| compound | symmetry | system | functional | remark | computed band gap [eV] | measured |
|---|---|---|---|---|---|---|
| ordered AlP₀.₁₂₅As₀.₈₇₅ | Pm, No. 6 | in the unit cell of Ga₈PAs₇ | PBEsol | - | 1.30 | - |
| SrPbSn₂O₆ | I4mm, No. 107 | - | PBE | - | 0.91 | - |
| TaSbO₅ | P2/m, No. 10 | - | HSE06@PBE | - | 2.48 | - |
| ordered Sn₀.₂₅Si₀.₇₅O₂ | Pmmm, No. 47 | - | PBE0@PBE | - | 5.82 | - |
| In4TeSe2S | P3m1 | P3m1 order with 12% unlike pairs | r2SCAN+rVV10 | - | 0.54 | - |
| hexagonal zinc selenide | - | - | r2SCAN | - | 1.92 | band gap = 2.8 eV (wurtzite) |
| calcite-type chromium borate | - | - | SCAN | - | 2.70 | - |
| K2NiF4-type strontium orthotitanate | - | at 15 gigapascals | GW (G₀W₀@PBE) | - | 4.06 | Sr2TiO4 (I4/mmm) at ambient pressure: band gap = 3.5 eV (powder, UV-Vis against BaSO4) |
| hexagonal WSi2 | P6222 | - | HSE06 | - | 0.44 | WSi2 (hexagonal, P6222): band gap = 0.4 eV (film, thermal gap from intrinsic region above 800 K, metastable phase, sheet resistivity vs temperature) |
| ordered Mg₀.₅Zn₀.₅S | Cm, No. 8 | ε_biax = +1.2% in the (001) plane | MS2 | - | 3.19 | - |
| InGa₂AlO₆ | R3, No. 146 | -2% uniaxial strain parallel to [0001] | HSE06@PBE | - | 4.09 | - |
| AlGaO3 | R3c | +1.2% biaxial strain in the (0001) plane | PBE0 | - | 6.57 | AlGaO3 (alloy, R-3c): band gap = 6.45 eV (film, XPS energy-loss onset) |
| Mn₄PtNi₅ | P4/mmm, No. 123 | - | PBE | - | 0.00 | - |
| TiSnSe₄ | P3̄m1, No. 164 | - | PBE+D3(BJ) | - | 0.00 | - |
| cubic PbMoO₃ | - | at 6 gigapascals | PBEsol | - | 0.00 | - |
| ordered Ge₀.₂₅Si₀.₇₅O₂ | C2, No. 5 | ε_biax = -2% in the (001) plane | HSE06@PBE | - | 6.58 | - |
| Hf₂ZrC₃ | I4/mmm, No. 139 | in the unit cell of Hf₂TaC₃ | WC | - | 0.00 | - |
| Ge₂SbGaTe₅ | P3m1, No. 156 | ε_biax = -3% in the (0001) plane | r2SCAN+rVV10 | - | 0.00 | - |
| zinc-blende boron phosphide | F4̄3m, No. 216 | - | PBE+D3 | - | 1.26 | band gap = 2.1 eV |
| germanium monosulfide | F4̄3m, No. 216 | - | PBE | - | 0.00 | GeS (Pnma): band gap = 1.65 eV |
| ZnPbO2 | P4mm | -2% uniaxial strain along [100] | HSE06@PBE | - | 2.70 | - |
| ZrO2 | P42/nmc | - | GW (G₀W₀@PBE) | - | 5.54 | band gap = 5.8 eV (tetragonal) |
| Ge₈SSe₄Te₃ | Pm, No. 6 | under uniaxial strain of +4.5% in the [010] direction, other dimensions fixed | HSE06@PBE | - | 0.96 | - |
| WSSe | - | atomically thin sheet, uniaxial ε = +0.75% along the shortest lattice translation | r2SCAN | - | 1.92 | - |
| tetragonal bismuth oxychloride | P4/nmm, No. 129 | - | HSE06 | - | 3.58 | band gap = 3.4 eV (optical gap) |
| Mg₄PCl₅ | P6̄2m, No. 189 | - | PW91 | - | 2.66 | - |
| Ga₂AlBN₄ | Cm, No. 8 | at 6 gigapascals | vdW-DF-cx | - | 1.90 | - |
| TlBiSeTe | R3m, No. 160 | - | PBEsol | - | 0.18 | - |
| TiSi₂GeO₈ | P1̄, No. 2 | at 4 gigapascals | GW (G₀W₀@PBEsol) | - | 3.97 | - |
| NaLiTaNbO₆ | R3, No. 146 | (0001) biaxial strain, ε_∥ = -2.4%, ε_⊥ = 0 | PBE | - | 3.34 | - |
| InGa2As3 | I-4m2 | +1.6% biaxial strain in the (001) plane, other dimensions held | PBE+SOC | - | 0.00 | - |
| cubic potassium antimonide | - | at 1.5 gigapascals | GW (G₀W₀@PBE) | doubtful: the step to a band edge, which was taken from another method's bands, may not hold here | 2.08 | K3Sb (cubic, Fm-3m): band gap = 1.4 eV (p-type) |